PBEsol+SOC predicts that Mn2YPN (100) (Cmcm) (3.6 Å thick film) has a largest spin moment on one atom of 3.599 μB and a largest orbital moment on one atom, in size of 0.018 μB.
SevenNet-l3i5 (machine-learned potential) gives Bi4Al2Ba3 (C2/m) a volume of 38 Å³/atom.
DFT (r2SCAN) predicts that a neutral W-on-Ti antisite defect (site 2 of 4) in CrTi8WC10 (C2/m) (40-atom host supercell, chemical potentials taken from the elemental phases) has a defect formation energy of 1.4 eV.
In the lab, In (I4/mmm) shows a volume of 25.49 Å³/atom (diffraction). DFT (PBEsol) gives hcp In (P63/mmc) a volume of 26 Å³/atom.
DFT (r2SCAN) predicts that an Ir atom occupying a Pt lattice site (site 1 of 7) in Al5Pt11 (P2/m) (1 of 22 replaced) has a substitution energy of 0.7 eV.
In the lab, TaS2 (phase not stated) shows a density of 6.86 g/cm³. r²SCAN+D3(BJ) gives TaS2 (R-3m) a lattice constant a of 3.360 Å, a lattice constant c of 18.21 Å, a density of 6.857 g/cm³, a mean distance to the nearest neighbour of 2.464 Å and a mean distance from S to its 3 nearest neighbours of 2.464 Å.
PET-MAD-S 1.6 (machine-learned potential) predicts that AuK2Cs3As2 (11-20) (R-3m) (14.9 Å thick film) has a surface energy of 0.3 J/m2.
SOGGA predicts that a Sb atom occupying an As lattice site in chalcopyrite ZnSiAs2 (I-42d) (1 of 16 replaced) has a substitution energy of 0.7 eV.
DFT (PBEsol) predicts that ErIr2Si2 (I4/mmm) has an energy of formation of -1.1 eV/atom.
r²SCAN+D3(BJ)-ATM predicts that a Bi atom occupying a W lattice site in wolframite-type WZnO4 (1 of 8 replaced) has a net spin moment of the cell of 1 μB and a largest spin moment on one atom of 0.128 μB.
r²SCAN+D4 gives Cu2SiSe3 (010) (Cc) (5.8 Å thick film) a calculated band gap of 0.0 eV.
hybrid DFT (HSE06) gives Ba3SiO (001) (Pnma) (14.8 Å thick film) an electron affinity of 1.3 eV.
DFT (PBEsol) gives MgSrGe (001) (Pnma) (12.7 Å thick film) a work function of 2.4 eV.
DFT (PBEsol) predicts that Mg6RhIn2 (P31m) (remark: doubtful) has a density of states within about 0.4 eV of the Fermi level of 0.377 states/eV per atom.
optPBE-vdW predicts that Al2In2AsSb3 (010) (P1) (6.6 Å thick film) has a calculated band gap of 0.2 eV.
In the lab, undoped GeO2 (amorphous) shows an optical gap of 5.6 eV (absorption edge, fused glass). hybrid DFT (HSE06) predicts that a Ta atom occupying a Ge lattice site in alpha-PbO2-type GeO2 (Ta doping level: 12.5%) has a calculated widest gap near the Fermi level of 3.786 eV and a calculated gap between filled and empty levels of 0.000 eV.
PBE0 gives a neutral In-on-Se antisite defect (site 3 of 4) in Ga3InTe2Se2 (P3m1) (48 atoms/cell) (remark: doubtful: a hybrid seldom loses a moment, so this one has probably kept a false state from its start) a calculated widest gap near the Fermi level of 0.637 eV, a calculated gap between filled and empty levels of 0.000 eV, a net spin moment of the cell of 0.000 μB and a largest spin moment on one atom of 0.000 μB.
DFT (PBEsol) gives Cd2MgSTe2 (Cm) a bulk modulus of 45 GPa.
MS2 predicts that TiBaSe3 (11-20) (P3m1) (9.0 Å thick film) has an electron affinity of 3.0 eV.
HSEsol+SOC predicts that Y4N2STe2 (C2/m) has a calculated smallest direct gap of 1.629 eV and a hole mass (harmonic mean over directions) of 0.362 m_e.
DSH predicts that a Se atom occupying a Br lattice site (next to 2 Be) in BeCsBr3 (Cmc21) (1 of 18 replaced) (remark: doubtful) has a calculated widest gap near the Fermi level of 3.885 eV.
DFT (r2SCAN) gives a Cd atom occupying a Pt lattice site in 1T-PtTe2 (1 of 9 replaced) a lattice constant a of 4.073 Å, a lattice constant c of 5.592 Å, a mean distance from the doped site to its 6 nearest neighbours of 2.900 Å and a change in volume per atom of 2.408 %.
DFT (LDA) predicts that MnSr2O3Cl (100) (P4/nmm) (5.8 Å thick film) has an ionization energy of 3.2 eV.
hybrid DFT (HSE06) predicts that Ni2Ba3O6 (101) (I4/mmm) (11.4 Å thick film) (remark: doubtful) has an electron affinity of 4.6 eV.
hybrid DFT (HSE06) predicts that a (100) film of PdPtBa2 (about 11 Å thick, orientation given in the ordered crystal's axes, with gold in place of the outermost palladium) has a calculated band gap of 0.0 eV.
hybrid DFT (HSE06) gives Cs2GeI4 (100) (I4/mmm) (11.6 Å thick film) a calculated band gap of 1.7 eV.
hybrid DFT (HSE06) predicts that an In atom occupying a Sn lattice site in Sn2ScLa9 (P4/mmm) (1 of 4 replaced) (remark: doubtful: it includes the strain energy of another functional's geometry) has a substitution energy of 0.6 eV.
MS1 gives a sheet of HfSHBr (R3m) (1 ML) a hole mass (harmonic mean over directions) of 0.593 m_e.
DFT (LDA) gives the (10-10) surface of MgPd3Cu2 (P-3m1) (14.7 Å film) (remark: doubtful: it includes the strain energy of another functional's geometry) a surface energy of 2.2 J/m2.
HSE12s predicts that W3Zr3N4 (100) (C2) (11.8 Å thick film) has a work function of 3.3 eV.
TPSSh gives Cs substituting for Rb in RbKAgP (Amm2) (1 in 8) a calculated widest gap near the Fermi level of 1.675 eV and a calculated gap between filled and empty levels of 1.675 eV.
DFT (PBEsol) predicts that Cd3PbSe4 (Cm) has a volume of 28 Å³/atom.